Computed values

PBE run on Ta2NbCrN4 (P3m1, trigonal), under biaxial strain of +3.6% in the (0001) plane (remark: doubtful) finished: mean atomic volume = 12.8 Å3/atom
PBEsol run on Li2TaNbO6 (R-3, rhombohedral), under biaxial strain of -2.4% in the (0001) plane finished: length of lattice vector a = 5.038 Å, cell parameter along the c axis = 13.97 Å, ρ = 6.226 g/cm³, mean nearest-neighbour distance = 1.939 Å, shortest Nb nearest-neighbour distance = 1.971 Å, distance from niobium to the furthest atom in its first coordination sphere = 1.971 Å
PBE+U run on Cs2FeS2O8 (R-3m, rhombohedral) finished: formation enthalpy = -1.97 eV atom⁻¹
r2SCAN+D3(BJ) run on WSeTe (P-6m2, hexagonal), under biaxial strain of -1.5% in the (0001) plane finished: frequency of the lowest Γ-point optical mode (negative values denote imaginary frequencies) = 22.65 1/cm
r²SCAN run on bcc Mo, under 3 GPa pressure finished: mean atomic volume = 15.5 Å3/atom; vs measured: Mo (Im-3m) at ambient pressure: volume = 15.57 Å³/atom (diffraction)
r²SCAN run on LaZrNO2 (Pmma, orthorhombic) finished: ρ = 6.352 g/cm³, mean nearest-neighbour distance = 2.158 Å, length of lattice vector a = 5.993 Å, unit-cell parameter b = 3.990 Å, cell parameter along the c axis = 6.039 Å, average nearest-neighbor distance at the 6-coordinate Zr site = 2.105 Å
LDA run on PtGe (R-3m), on the lattice of SnGe finished: density of electronic states g(E) within roughly 0.2 eV on either side of the Fermi level = 1.263 states/eV per atom
GFN1-xTB (tight binding) run on SnGe9 (Imm2, orthorhombic), ε_[001] = -0.8%, uniaxial finished: density of electronic states g(E) within roughly 0.2 eV on either side of the Fermi level = 0.030 states/eV per atom, energy relative to the unstrained structure = 0.352 meV/atom, uniaxial stress (+ tensile, − compressive) = -0.495 GPa
r²SCAN run on Al4AsPSb2 (Pm, monoclinic) finished: hole effective mass m_h* harmonically averaged over directions = 0.333 mₑ
LDA run on PbAs2S2Te2 (R-3m) (remark: without LO-TO splitting) finished: highest phonon wavenumber at q = 0 (without LO–TO splitting) = 259 1/cm
PBE run on In2AlAs3 (I-4m2, tetragonal), under biaxial strain of -1.2% in the (110) plane (remark: doubtful: the gap is so narrow that the bands may be crossed or inverted) finished: calculated direct band gap = 0.130 eV
PBE+D3(BJ) run on MgZnO2 (R-3m, rhombohedral) finished: formation enthalpy = -2.20 eV atom⁻¹